{"formula": "rhombohedral Al2PBi", "sg": "R-3m", "case": "-1.2% biaxial strain in the (0001) plane", "xc": "PET-MAD-S 1.6 (machine-learned potential)", "volume [Å³/atom]": 20}
{"formula": "triclinic V4Fe2O9F3", "sg": "P1", "xc": "PBE+U", "volume [Å³/atom]": 11}
{"formula": "rhombohedral W3Mo4 intermetallic", "sg": "R3m", "xc": "EAM (force field)", "volume [Å³/atom]": 16}
{"formula": "rhombohedral indium gallium aluminum oxide (InGaAl2O6)", "sg": "R3", "case": "-2.4% biaxial strain in the (0001) plane", "xc": "PBE+D3(BJ)", "mean electron effective mass [m_e]": 0.32}
{"formula": "ZrWGe2", "sg": "Immm", "case": "on the lattice of ZrTaGe2", "xc": "DFT (PBE)", "density of states within about 0.2 eV of the Fermi level [states/eV per atom]": 0.646, "mean Fermi velocity [10⁵ m/s]": 5.168}
{"formula": "tetragonal Na2MnZnBi2 intermetallic", "sg": "P-4m2", "xc": "SevenNet-0 (machine-learned potential)", "highest zone-centre vibration of the computed cell [cm⁻¹]": 156.8}
{"formula": "cubic iron", "sg": "Fm-3m", "xc": "DFT-LDA", "remark": "doubtful", "density of states within about 0.2 eV of the Fermi level [states/eV per atom]": 1.560, "mean Fermi velocity [10⁵ m/s]": 3.870, "shear modulus (Hill average) [GPa]": 206.9, "Young's modulus (Hill average) [GPa]": 517.8, "elastic constant C11 [GPa]": 514.6, "elastic constant C12 [GPa]": 263.4, "lab value": "Fe (Im-3m): shear modulus 83 GPa (298 K); Fe (α, Im-3m): Young's modulus 210 GPa (293 K)"}
{"formula": "tetragonal lanthanum ruthenium germanide (LaRu2Ge2)", "sg": "I4/mmm", "case": "at 8 GPa", "xc": "DFT-LDA", "calculated band gap [eV]": 0.0}
{"formula": "tetragonal Hg2Cd intermetallic", "sg": "I4/mmm", "xc": "DFT-LDA", "density of states within about 0.2 eV of the Fermi level [states/eV per atom]": 0.301, "mean Fermi velocity [10⁵ m/s]": 10.73}
{"formula": "rhombohedral lead cadmium telluride (Pb3CdTe4)", "sg": "R-3m", "xc": "LAK", "mean electron effective mass [m_e]": 0.15}
{"formula": "Fe2Pt3Mn3", "sg": "P-4m2", "xc": "DFT (PBE)", "remark": "not the ground state", "spin polarisation near the Fermi level [%]": -23.74, "largest spin moment on one atom [μB]": 3.482}
{"formula": "monoclinic arsenic triselenide", "sg": "C2/m", "xc": "vdW-DF-cx", "volume [Å³/atom]": 23, "lab value": "volume 23.13 Å³/atom (diffraction)"}
{"formula": "rhombohedral indium gold antimonide (InAuSb2)", "sg": "R3m", "xc": "PET-OMat-S (machine-learned potential)", "remark": "without LO-TO splitting", "highest zone-center phonon frequency [cm-1]": 150}
{"formula": "RuCoAl2", "sg": "P4/mmm", "case": "P4/mmm order with 67% unlike pairs", "xc": "DFT (PBEsol)", "energy relative to the P4/mmm order with 33% unlike pairs [meV/atom]": -11.15}
{"formula": "orthorhombic potassium lanthanum zirconium oxide (KLaZr2O6)", "sg": "Amm2", "xc": "MACE-MPA-0 (machine-learned potential)", "volume [Å³/atom]": 15}
{"formula": "1T-tungsten disulfide", "xc": "DFT-LDA", "volume [Å³/atom]": 17, "lab value": "WS2 (R3m): volume 17.74 Å³/atom (diffraction)"}
{"formula": "tetragonal strontium titanium zirconium oxide (Sr2TiZrO6)", "sg": "I4/m", "xc": "r2SCANh", "calculated smallest direct gap [eV]": 3.909}
{"formula": "Ba2ZrSnO6", "sg": "P4/mmm", "xc": "r2SCAN meta-GGA", "volume [Å³/atom]": 15}
{"formula": "monoclinic Cd4SSeTe2", "sg": "Pm", "case": "-2.4% biaxial strain in the (001) plane", "xc": "Stillinger-Weber (force field)", "volume [Å³/atom]": 29}
{"formula": "tetragonal SbBP2", "sg": "P-4m2", "xc": "PET-OMat-S (machine-learned potential)", "volume [Å³/atom]": 18}
{"formula": "hexagonal SiGe", "sg": "P-6m2", "case": "+1.6% uniaxial strain along [11-20]", "xc": "PET-OMat-S (machine-learned potential)", "remark": "without LO-TO splitting", "highest zone-center phonon frequency [cm-1]": 470, "lab value": "Si0.5Ge0.5 (diamond-type random alloy, Fd-3m): highest zone-centre phonon 490 cm⁻¹ (film, 300 K, Raman scattering)"}
{"formula": "ilmenite-type magnesium metagermanate", "xc": "DFT (PBE)", "volume [Å³/atom]": 10, "lab value": "volume 9.67 Å³/atom (diffraction)"}
{"formula": "zinc-blende hafnium carbide", "xc": "PET-MAD-S 1.6+D3(BJ) (machine-learned potential)", "volume [Å³/atom]": 16}
{"formula": "Ge5SnO6", "case": "2D sheet", "xc": "DFT (PBE)", "mean electron effective mass [m_e]": 0.89}
{"formula": "tetragonal strontium nickel arsenide (SrNi2As2)", "sg": "P4/nmm", "xc": "DFT (PBE)", "remark": "doubtful: it includes the strain energy of another functional's geometry", "formation energy [eV/atom]": -0.6}
{"formula": "orthorhombic rubidium potassium selenide (RbKSe3)", "sg": "Cmc21", "xc": "MACE-MPA-0 (machine-learned potential)", "bulk modulus [GPa]": 14}
{"formula": "monoclinic yttrium scandium aluminum nitride (YSc2AlN4)", "sg": "Cm", "case": "+1.5% biaxial strain in the (100) plane, other dimensions held", "xc": "DFT-LDA", "hole mass (harmonic mean over directions) [m_e]": 0.449}
{"formula": "hcp rhodium", "sg": "P63/mmc", "xc": "LDA (VWN)", "density of states within about 0.2 eV of the Fermi level [states/eV per atom]": 1.586}
{"formula": "hexagonal aluminum tantalum carbide (AlTaC2)", "sg": "P63mc", "xc": "PBE0", "calculated smallest direct gap [eV]": 2.542}
{"formula": "delafossite CuInO2", "sg": "R-3m", "case": "+2% biaxial strain in the (0001) plane", "xc": "revPBE", "energy relative to the unstrained cell [meV/atom]": 5.843, "mean in-plane stress, positive in tension [GPa]": 3.005}
{"formula": "trigonal InGa5P3As3", "sg": "P3m1", "case": "at 4.5 GPa", "xc": "DFT (PBE)", "remark": "doubtful", "mean electron effective mass [m_e]": 0.10}
{"formula": "GeScSb3S7", "sg": "P3m1", "xc": "DFT-LDA", "volume [Å³/atom]": 22}